formula & space group & case & theory & remark & result & observed \\
\hline
CrSiTe3 & #148 & - & DFT-HSE06 & - & maximum atom-resolved spin moment 3.441 μ_B & ordered moment 2.8 μB (rhombohedral van der Waals layered, single crystal, for Cr, 2 K, isothermal magnetization) \\
Zr6VGa2 & - & (10-10)-oriented film, about 13 Å thick (on the ordered crystal's own axes), with In for the outermost Ga & DFT-PBEsol & - & density of electronic states g(E) within roughly 0.2 eV on either side of the Fermi level 1.199 states/eV per atom & - \\
CsRbI2Cl12 & #166 & - & DFT-PBEsol & - & longitudinal sound velocity v_l (polycrystalline) 2.081 km/s; transverse wave speed c_T in a polycrystalline solid 1.097 km/s; Debye temperature from elastic constants 116.3 K & - \\
La2Ni2GeAs & #187 & indium-on-germanium substitution, 1 in 4 & DFT-r2SCAN & - & lattice parameter a 4.185 Å; length of lattice vector c 8.424 Å; average nearest-neighbor distance at the 3-coordinate dopant site 2.562 Å; relative variation of the volume per atom 1.835 % & - \\
Co2GaGe2 & P-3m1 & (0001) surface, 4.7 Å film & rMS-RPBEl & - & calculated E_gap 0.00 eV & - \\
MnCo4In & #216 & neutral vacant indium site, 24-atom cell & rMS-RPBEl & doubtful & total spin magnetic moment of the cell 42.86 μ_B & - \\
Y3Ag3SnSe8 & #166 & lead-on-silver substitution, 1 in 6 & DFT-r2SCAN & - & lattice parameter a 8.221 Å; length of lattice vector c 20.03 Å; average nearest-neighbor distance at the 6-coordinate dopant site 3.013 Å; relative variation of the volume per atom 2.276 % & - \\
LaRuCo2 & #160 & - & DFT-r2SCAN & - & total magnetic moment per atom 0.84 μB per atom & - \\